Computed values

In the lab, MoB2 (P6/mmm) at ambient pressure shows a volume of 8.36 Å³/atom (diffraction). With PW91, we obtain for molybdenum diboride in P63/mmc (4 GPa) an atomic volume of 9 Å^3/atom. Calculations on O10 Sb1 Ta3 in Pm (uniaxially strained by +0.75% along [010]) with DFT-PBE yield an atomic volume of 14 Å^3/atom.